First-principles data

With DFT (PBEsol), we obtain for In₃GaN₃As (Cm, #8) (under +1% of biaxial strain in the (11-20) plane (on the ordered crystal's own axes)) a unit-cell edge length a of 6.245 Å, a b of 3.526 Å and a unit cell dimension c of 12.43 Å.

Calculations on a neutral Te-on-S antisite in Mo2SSeTe2 (P3m1) (24-atom cell, from the pure elements) with DFT-LDA (remark: doubtful: it includes the strain energy of another functional's geometry) yield a formation energy E_f of 1.34 eV.

Calculations on BaSrSnTiO6 (Pmmm) with HSEsol (remark: doubtful: the step to a band edge, which was taken from another method's bands, may not hold here) yield a theoretical energy gap of 4.19 eV.

Calculations on a (0001)-oriented Sr₃CrN₃ surface (P6₃/m, #176) (7.9 Å film) with DFT (PBE) (remark: doubtful) yield a near-Fermi-level density of states (DOS, window half-width ≈ 0.2 eV) of 0.329 states/eV per atom.

Calculations on Ruddlesden-Popper Ba₂PbO₄ with DFT-LDA (remark: doubtful: it includes the strain energy of another functional's geometry) yield a formation enthalpy of -2.40 eV atom⁻¹.

In experiments on MgZnO2 (alloy, P63mc), the band gap is 4.5 eV (film). With HSE06@PBE, we obtain for the (11-20) surface of MgZnO2 (P-6m2) (5.3 Å film) a theoretical energy gap of 2.93 eV.

Calculations on B replacing Si (next to 1 C) in CSi₃ (P3m1, #156) (1 in 27) with DFT (PBEsol) yield a near-Fermi-level density of states (DOS, window half-width ≈ 0.4 eV) of 0.214 states/eV per atom.

With DFT (PBE), we obtain for a (010)-oriented Mg₂CdHg₂S₂Te₃ surface (Cm, #8) (4.4 Å film) an electron affinity χ of 3.36 eV.

Calculations on B replacing N (site 1 of 2) in Ti₅C₂N₃ (C2/m, #12) (11.1% B) with DFT (r2SCAN) yield a near-Fermi-level density of states (DOS, window half-width ≈ 0.4 eV) of 0.300 states/eV per atom.

Calculations on Li₄Ag₄S₃O (Imm2, #44) with DFT (PBE) yield a mean bond length at the S site for 6-fold coordination of 2.439 Å.

With MACE-MPA-0+D3(BJ) (machine-learned potential), we obtain for the neutral O vacancy (site 1 of 3) in MgZn₄O₅ (R3̄m, #166) (40-atom cell, from the pure elements) a formation energy E_f of 5.86 eV.

With HSE06@PBE, we obtain for neutral antisite Bi on the Sb sublattice (next to 6 Te) in Bi₂Sb₂SeTe₅ (Cm, #8) (30-atom cell) a theoretical widest gap in the density of states around EF of 0.581 eV and a theoretical energy separation between the highest filled and lowest empty states of 0.581 eV.

Calculations on Hg₃ZnS₂Te₂ (Cm, #8) with DFT (PBEsol) yield a formation enthalpy of -0.24 eV atom⁻¹.

In the lab, Cu2O (cuprite, Pn-3m) shows an electron affinity of 3.1 eV (300 K, approximate). With DFT-LDA, we obtain for a (111)-oriented surface of cuprite (Cu₂O) (5.0 Å film) an electron affinity χ of 4.89 eV.

Calculations on a (100)-oriented In₃PAsSb surface (Imm2, #44) (10.9 Å film) with LAK yield an electron affinity χ of 3.95 eV.

With HSE06@PBE, we obtain for NaAgIn2S4 (C2) a theoretical energy gap of 2.13 eV.

Calculations on neutral antisite Bi on the S sublattice (next to 3 Bi, 2 In and 1 Sb) in a sheet of Bi₂InSbS₂Te₄ (20-atom cell) with PBEsol0 yield a theoretical energy separation between the highest filled and lowest empty states of 0.000 eV.

Calculations on As replacing Se in cubic Na₃SbSe₄ (1 in 16) with DFT (PBEsol) yield a unit-cell edge length a of 7.390 Å, a mean nearest-neighbor distance dNN of the dopant site of 2.544 Å and a change in cell volume per atom of -0.701 %.

With DFT (PBE), we obtain for a (101̄0)-oriented Hf₂CN surface (P3̄m1, #164) (8.2 Å film) (remark: doubtful: it includes the strain energy of another functional's geometry) a γ_surf of 2.56 J m-2.

With PET-OMat-S (machine-learned potential), we obtain for a (001)-oriented W₂MoSi₆ surface (Immm, #71) (14.5 Å film) a γ_surf of 2.57 J m-2.

With rev-vdW-DF2, we obtain for a two-dimensional crystal of BN (P6̄m2, #187) (4 layers) (remark: doubtful) an ionisation energy of 6.04 eV.

Calculations on a (112̄0) surface slab of AuPdSn₂ (about 8 Å thick, with In for the outermost Sn) with DFT (PBE) yield a mean nearest-neighbour (NN) spacing of 2.744 Å, a thickness t measured between outermost atomic centres of 6.226 Å and a substituent–host nearest-neighbor distance in the film of 2.744 Å.

As measured, Cu (fcc, Fm-3m) has a work function of 4.65 eV (polycrystal, photoelectric). With PW91, we obtain for a (0001)-oriented 4H-Cu surface (P6₃/mmc, #194) (4.1 Å film) an electron work function of 4.78 eV.

With SCAN, we obtain for Tl₃As₅O₉ (P31m, #157) a theoretical Eg^dir of 3.183 eV.

With PW91, we obtain for a (010)-oriented Pt2Mo-type VNi₂ surface (3.5 Å film) a near-Fermi-level density of states (DOS, window half-width ≈ 0.2 eV) of 2.177 states/eV per atom.

Calculations on a two-dimensional crystal of ZrSnS₄ (P2/m, #10) (2 layers) with B3LYP yield an ionisation energy of 7.40 eV.

Calculations on chalcopyrite LiGaTe2 (I-42d) with DFT (PBEsol) yield a formation enthalpy of -0.58 eV atom⁻¹.

With RPBE, we obtain for a two-dimensional crystal of Sn₄SSe₂Te (Pm, #6) (1 layer) a theoretical Eg^dir of 1.081 eV.

With hybrid DFT (HSE06), we obtain for a (11-20) film of NaBiS2 (about 8 Å thick ({110} on the underlying cubic axes), with Sb for the outermost Bi) a theoretical energy gap of 2.40 eV.

With DFT (PBEsol), we obtain for Al substituting for Si in GeSiO4 (Cmmm) (under -1.5% of biaxial strain in the (001) plane ({001} on the underlying tetragonal axes), 1 in 8) a unit-cell edge length a of 5.971 Å, a b of 6.037 Å, a unit cell dimension c of 2.823 Å, a doped-site bond distance d_avg, averaged over the 6 nearest neighbours of 1.869 Å and a change in cell volume per atom of 0.539 %.

With DFT-LDA, we obtain for a neutral Sb vacancy (site 2 of 2) in Sb2Te3 (Immm) (30-atom cell, Te-rich) (remark: doubtful: it includes the strain energy of another functional's geometry) a formation energy E_f of 0.29 eV.

Calculations on W₇Mo (P4̄m2, #115) with EAM (force field) yield an atomic volume of 16.6 Å^3/atom.